r2SCAN predicts that TmAgSe2 (space group P212121, No. 19) has a density ρ of 7.48 g/cm3 and a formation energy ΔE_cp relative to the most competing phases of 5 meV per atom. In experiments on TmAgSe2 (P212121), the density is 7.35 g/cm³ (orthorhombic, AgErSe2 type, X-ray density).

phonons alone in PBEsol, at 300 K predicts that ScZr2N2 (space group Immm) has an electron λ_mfp(300 K) of 5.0 nm.

phonons at Γ and the response to a field (r2SCAN+rVV10) gives AgMg2GaSe4 (space group Pmn21) (temperature: 900, bands: hse06, carriers: holes, doping: 19) a total (electronic + ionic) dielectric constant passed to AMSET of 7.8 and an effective polar-mode energy E_po of 34 meV.

r2SCAN predicts that B2 InTe has a formation enthalpy of -0.11 eV per atom. Experimentally, InTe (I4/mcm) has a formation enthalpy of -17.2 kcal/mol (298 K).

r2SCAN gives ordered Hf1.5Zr0.5C (space group R-3m, No. 166) a formation enthalpy of -0.74 eV per atom.

HSE06 gives Ca2WO5 (space group P21/c) a theoretical minimum direct band gap of 4.22 eV and a theoretical band gap with SOC of 4.16 eV.

HSE06 predicts that Cs2AgScCl6 (space group Fm-3m) has a HSE06 maximum zone-center phonon frequency without the non-analytical term correction of 290 1/cm, a HSE06 Raman efficiency of the most intense line above 50 cm⁻¹ of 90.4 10⁻⁹ per cm and steradian, a HSE06 Raman efficiency summed over all non-longitudinal modes above 50 cm⁻¹ of 138.0 10⁻⁹ per cm and steradian, a strongest-peak-to-total Raman area ratio A_peak/A_total (HSE06) of 66 % and a position of the strongest Raman peak (HSE06) of 290 1/cm.

r2SCAN, harmonic gives LaIrGe3 (space group I4mm) an ω_max (r2SCAN) of 274 1/cm, a r2SCAN minimum phonon frequency ω_min over cell-doubling modes (< 0 if imaginary) of 61 1/cm, an upper edge divided by lower edge of the lowest-frequency gap in the r2SCAN phonon spectrum (set to 1 without a gap) of 1.03, an RMS displacement of Ge along one axis at 0 K (r2SCAN) of 0.041 angstrom, a Ge phonon band center from r2SCAN of 166 1/cm and a r²SCAN average force constant of germanium of 133 N/m.

r2SCAN predicts that SrRh2B2 (space group Fddd) has a mean atomic volume of 15.1 Å3/atom. Experimentally, it has a volume of 15.02 Å³/atom (diffraction).

LDA predicts that Ca2La3N4 (space group C2/m, No. 12) has a K_0 of 87 GPa.

r2SCAN gives B-Nb2O5 (space group C2/c, No. 15) a formation enthalpy of -2.89 eV per atom. Experiment gives Nb2O5 (phase not stated) a formation enthalpy of -1899.5 kJ/mol (powder, 298.15 K).

r2SCAN+rVV10 predicts that a Ti2ON2(11-3) slab (space group P1, No. 1) has a surface energy per unit area of 1.45 J/m2.

r2SCAN+U gives NaGdTi2O6 (space group Pmn21, No. 31) (remark: without LO-TO splitting) a highest optical phonon frequency at Γ of 806 1/cm.

r2SCAN gives Mn5Si3-type Y5Si3 a minimum over directions of the phonon-limited resistivity ρ at 300 K (r2SCAN, with SOC correction if any) of 131.64 μΩ-cm.

r2SCAN gives Hf2S (space group P-3m1, No. 164) a mean atomic volume of 19.3 Å3/atom.

r2SCAN+rVV10 predicts that CuHg2AlTe4 (space group I-4, No. 82) (temperature: 300) has a κ_L along the highest-κ direction at 300 K (r2SCAN, BTE) of 1.25 W/(m·K), a directionally averaged lattice thermal conductivity κ_l at 300 K for a monoisotopic composition (Peierls–Boltzmann equation, r2SCAN) of 1.17 W/(m·K), a fractional four-phonon contribution to the inverse lifetime of heat-carrying phonons at 300 K from Boltzmann transport theory at the r2SCAN level of 27.1 %, a phonon mean free path at 50% cumulative lattice thermal conductivity at 300 K (BTE, r2SCAN) of 98.5 nm, a r2SCAN phonon thermal conductivity in the a direction at 300 K from Boltzmann transport theory of 1.12 W/(m·K) and a r2SCAN lattice thermal conductivity κ_L in the b direction at 300 K from the phonon Boltzmann equation of 1.12 W/(m·K).

Boltzmann equation in r2SCAN gives RbGeIO6 (space group P312, No. 149) an off-diagonal fraction κ_OD/κ_L at 300 K (BTE, r2SCAN) of 2.02 %, a lattice thermal conductivity anisotropy ratio κ_max/κ_min at 300 K (BTE, r2SCAN) of 6.10, a r2SCAN BTE phonon thermal conductivity κ_ph in the direction of poorest heat conduction at 300 K of 1.41 W/(m·K), a mean relative phonon linewidth at 300 K (BTE, r2SCAN) of 1.26 % and a directionally averaged lattice contribution to the thermal conductivity at 300 K (DFT, r2SCAN) of 6.2 W/(m·K).

r2SCAN predicts that a ZrNbFe4(211) slab (space group F-43m, No. 216) has a surface energy per unit area of 2.56 J/m2.

r2SCAN gives CuPt-ordered GaAs0.5P0.5 a net spin moment of 0.00 Bohr magnetons per atom.

r2SCAN+rVV10 gives GeSb2S4 (space group R3m, No. 160) a K_0 of 36 GPa.

r2SCAN predicts that Gd2Cl3 (space group C2/m, No. 12) has a mean atomic volume of 27.5 Å3/atom. When it is measured, the volume is 26.74 Å³/atom (diffraction).

full matrix elements in PBEsol, on HSE06's bands predicts that rock-salt BaO has a μ_n computed using full matrix elements of 42 cm² V⁻¹ s⁻¹.

r2SCAN predicts that Sc2NiGe (space group P21/m, No. 11) has a formation enthalpy of -0.74 eV per atom.

r2SCAN+rVV10 gives the (310) surface of PbC4O4 (space group I4/mcm) a surface energy per unit area of 0.50 J/m2.

r2SCAN, from the optical spectrum predicts that Mo5As4 (space group I4/m, No. 87) has a Drude plasma energy ħω_p of 3.35 eV.

r2SCAN predicts that β-Mg2P2O7 has a formation enthalpy of -2.78 eV per atom.

PBEsol gives a Sc2Ir6B(110) slab (space group Fm-3m, No. 225) a surface energy per unit area of 2.86 J/m2.

r2SCAN predicts that La2ZnNiO6 (space group R-3, No. 148) has a formation enthalpy of -2.55 eV per atom.

r2SCAN+rVV10 predicts that LiSnP (space group R-3m, No. 166) has a mean atomic volume of 20.4 Å3/atom.

r2SCAN+rVV10 gives a Pb3Te4(01-15) slab (space group R-3m, No. 166) a surface energy per unit area of 0.27 J/m2.

r2SCAN+rVV10 predicts that TeBrO3F5 (space group P21/c, No. 14) has a formation enthalpy of -1.25 eV per atom.

Meep, on r2SCAN+rVV10 with the gap of HSE06 predicts that PbZrO4 (space group P2/c, No. 13) has a zone efficiency of a planar lens at 365 nm of 85.6 %.